First-principles data

We ran HSE06@PBE on HfSiC2 [P63mc] and found that its calculated largest eigenvalue gap in the neighborhood of the Fermi level is 1.716 eV and its calculated E_LUMO − E_HOMO is 1.716 eV.
When a N atom occupying a S lattice site in ZrSSe [C2/m] (doped with 25% nitrogen) is calculated with rev-vdW-DF2, the calculated largest eigenvalue gap in the neighborhood of the Fermi level is 0.427 eV and the calculated E_LUMO − E_HOMO is 0.000 eV. In experiments on ZrSSe (P-3m1), the band gap is 1.46 eV (single crystal, n-type, approximate).
We ran r2SCAN+D3(BJ) on a B atom occupying a Be lattice site in α-beryllium iodide [Ibam] (doped with 25% boron) and found that its calculated largest eigenvalue gap in the neighborhood of the Fermi level is 1.932 eV and its calculated E_LUMO − E_HOMO is 0.000 eV.
When a sheet of SiP (silicon phosphide) is calculated with PBE0@PBE, the calculated largest eigenvalue gap in the neighborhood of the Fermi level is 3.337 eV and the calculated E_LUMO − E_HOMO is 3.337 eV.
We ran LAK on SnMg2GeO6 [R3] and found that its calculated largest eigenvalue gap in the neighborhood of the Fermi level is 3.239 eV and its calculated E_LUMO − E_HOMO is 3.239 eV.
We ran PBE0 on a neutral Ba vacancy defect in SrBa2P2O8 [R-3m] (calculated in a cell of 26 atoms) and found that its calculated largest eigenvalue gap in the neighborhood of the Fermi level is 5.673 eV, its total spin magnetic moment of the cell is 2 μB and its maximum site-projected spin moment is 0.311 μB.
We ran r2SCAN+D4 on a neutral Se interstitial in beta-InSe [P63/mmc] (under -4.5% of biaxial strain in the (0001) plane, 32-atom cell) and found that its calculated largest eigenvalue gap in the neighborhood of the Fermi level is 1.453 eV and its calculated E_LUMO − E_HOMO is 1.453 eV. Experiment gives undoped InSe (P63/mmc) a band gap of 1.27 eV (300 K, optical absorption).
We ran HSE06 on a Nb atom occupying a Ti lattice site in geikielite (magnesium titanate) (doped with 25% niobium) and found that its calculated largest eigenvalue gap in the neighborhood of the Fermi level is 4.207 eV, its calculated E_LUMO − E_HOMO is 0.386 eV, its total spin magnetic moment of the cell is 1 μB and its maximum site-projected spin moment is 0.488 μB. Experimentally, undoped MgTiO3 (R-3) has a band gap of 3.7 eV (298 K).
We ran HSE06@PBE on a neutral S vacancy defect in Cd2SeS [P-4m2] (calculated in a cell of 32 atoms) and found that its calculated largest eigenvalue gap in the neighborhood of the Fermi level is 2.388 eV and its calculated E_LUMO − E_HOMO is 2.388 eV.
We ran PBE on a neutral Ga vacancy defect (site 2 of 2) in AlGa2P3 [P3m1] (calculated in a cell of 24 atoms) (remark: doubtful: the moment doesn't fit the electron count, so bands are partly filled on this k-mesh) and found that its calculated largest eigenvalue gap in the neighborhood of the Fermi level is 1.282 eV and its calculated E_LUMO − E_HOMO is 0.000 eV.
We ran HSEsol on a neutral Cl vacancy defect in a sheet of CdCl2 (cadmium chloride) (in-plane strain εxx = εyy = +0.8%, 36 atoms per cell) and found that its calculated largest eigenvalue gap in the neighborhood of the Fermi level is 3.307 eV, its calculated E_LUMO − E_HOMO is 1.085 eV, its total spin magnetic moment of the cell is 1 μB and its maximum site-projected spin moment is 0.071 μB.
We ran HSE06 on a sheet of BN (boron nitride) and found that its calculated largest eigenvalue gap in the neighborhood of the Fermi level is 5.630 eV and its calculated E_LUMO − E_HOMO is 5.630 eV.